Comparing methods with experiment: volume

PVO4 (Cmcm). Calculations give 10.42 Å³/atom with MACE-MPA-0 (machine-learned potential), 10.06 Å³/atom with HSE06, 10.12 Å³/atom with r2SCAN and 10.16 Å³/atom with PBEsol. Measurements give 10.65 Å³/atom (diffraction).

C6H6CoN8O4 (C2/c). Calculations give 9.59 Å³/atom with r2SCAN+rVV10. Experiment gives 10.05 Å³/atom (293 K, diffraction).

NaInGe2O6 (C2/c). Calculations give 12.37 Å³/atom with r2SCAN+rVV10, 12.57 Å³/atom with r2SCAN and 12.72 Å³/atom with HSE06. Measurements give 12.54 Å³/atom (293 K, diffraction).

C11H5N3O4 (P-1). Calculations give 10.74 Å³/atom with r2SCAN+rVV10. Measurements give 11.46 Å³/atom (295 K, diffraction).